Computed values

trirutile Ta<sub>2</sub>VO<sub>6</sub>, P<sub>O</sub> (site 2 of 2), 1 in 24 / HSE06 (remark: not the ground state; doubtful) / theoretical largest energy gap near the Fermi level 1.434 eV
Fr2PdSe2 (Immm), P substituting for Se, 1 in 14 / HSE06 / theoretical largest energy gap near the Fermi level 0.998 eV / theoretical HOMO-LUMO gap 0.998 eV / total magnetization of the cell 1 μB / maximum local spin moment 0.368 μB
tetragonal GaAl<sub>2</sub>N<sub>3</sub> (P4/nmm, no. 129), N<sub>i</sub>[0], 48-atom cell / PBEsol (remark: doubtful) / theoretical largest energy gap near the Fermi level 0.942 eV; vs observed: GaAl2N3 (alloy, P63mc): band gap = 4.87 eV (film, optical transmittance and reflectance)
Cu3GaAl2Se6 (C2) / r2SCAN / theoretical largest energy gap near the Fermi level 1.120 eV / theoretical HOMO-LUMO gap 1.120 eV